First-principles data

Within MS0, ZnSc₃O (Pm3̄m) is found to have a formation energy of -1.46 eV/atom. Within DFT-LDA, Ca2MgNAs (P4/mmm) (remark: without LO-TO splitting) is found to have a highest phonon wavenumber at q = 0 (without LO–TO splitting) of 571 cm^-1. Within MACE-MPA-0 (machine-learned potential), MgSr₂N₆C₆O₆ (R3̄) is found to have an elastic constant C44 of 13.48 GPa, a polycrystalline Poisson's ratio ν (Hill average) of 0.298, a polycrystalline longitudinal sound velocity of 5.998 km/s, a speed of sound (shear waves, polycrystal) of 3.217 km/s and an elastic Debye temperature θD of 480.6 K. Within r2SCAN+D3(BJ)-ATM, Ba2Y2Ag2S4TeSe (Amm2) (remark: doubtful: it includes the strain energy of another functional's geometry) is found to have a mixing energy relative to BaYAgS₂Se and BaYAgS₂Te in the Cmcm structure of 6.512 meV/atom. SnGeSSe (R3m) was studied in SCAN (remark: doubtful: it includes the strain energy of another functional's geometry), where its formation energy equals -0.29 eV/atom. Within rVV10, AsSBr (P21/m) (remark: without LO-TO splitting) is found to have a highest phonon wavenumber at q = 0 (without LO–TO splitting) of 310 cm^-1. Within DFT (PBEsol), SnRu₂Zr (Fm3̄m) (-0.5% biaxial strain parallel to (001)) is found to have a volume per atom of 16.3 Å³ per atom. PbSn₃Ba₂O₆ (P1) was studied in DFT (PBEsol), where its average electronic part of the relative permittivity equals 6.064 and its long-wavelength refractive index n∞ averaged over polarisation directions equals 2.462. TePI (P3m1) was studied in r2SCAN+D3(BJ), where its lowest zone-center optical phonon frequency (negative if imaginary) equals 78.82 cm^-1. Within r2SCAN meta-GGA, NiPtMo₂ (Pmmm) is found to have a length of lattice vector a of 2.671 angstrom, a unit-cell parameter b of 3.990 angstrom, a c-axis length of 5.312 angstrom, a mass per unit volume of 13.07 g/cm3 and a mean NN distance of 2.575 angstrom. Within DFT-LDA, PbCaF4 (I41/amd) is found to have an electron effective mass of 0.96 m₀. Within DFT-LDA, SrCaZnGa (F-43m) is found to have a lowest zone-center optical phonon frequency (negative if imaginary) of 77.11 cm^-1. open-framework elemental silicon (Si24) was studied in r2SCAN meta-GGA, where its length of lattice vector a equals 3.829 angstrom, its unit-cell parameter b equals 10.71 angstrom, its c-axis length equals 12.68 angstrom, its mass per unit volume equals 2.154 g/cm3 and its mean NN distance equals 2.341 angstrom. Experimentally, it has a = 3.818, b = 10.692, c = 12.637 Å (powder X-ray diffraction, on the paper's own axes) and a density of 2.163 g/cm³ (Si24). Within PET-OMat-S (machine-learned potential), Zn₆Ta₂Sc (P6/mmm) is found to have a formation energy of -0.08 eV/atom. Within DFT (PBEsol), LaCdRbF₆ (P312) is found to have a volume per atom of 21.1 Å³ per atom. Within SevenNet-0 (machine-learned potential), PdNa₂F₃Br (Amm2) is found to have a formation energy of -1.82 eV/atom. Within evGW0@r2SCAN, ZnK₄P₂ (R3̄m) is found to have a calculated min. direct gap of 2.422 eV. Zn₂Ni₆C (Fm3̄m) was studied in DFT (PBEsol), where its volume per atom equals 10.4 Å³ per atom. Within SevenNet-0 (machine-learned potential), Zn2GaBiO6 (R3) is found to have a bulk modulus B0 of 151 GPa. CGe₂Si₅ (I4̄2m) was studied in PET-OMAD-S (machine-learned potential) (remark: without LO-TO splitting), where its highest phonon wavenumber at q = 0 (without LO–TO splitting) equals 659 cm^-1. Within HSE06 hybrid DFT, Al₄ScSb₅ (I4̄) is found to have a lowest zone-center optical phonon frequency (negative if imaginary) of 67.22 cm^-1. Within PET-OMat-S (machine-learned potential), GaCuRhTi (F4̄3m) (+1.2% biaxial strain parallel to (111)) is found to have a volume per atom of 14.3 Å³ per atom. Within DFT (PBEsol), BiInSe₄ (P2/c) is found to have a formation energy of -0.22 eV/atom. Within HSE06 hybrid DFT, barium acetylide (C2/c) is found to have a calculated bandgap of 3.58 eV.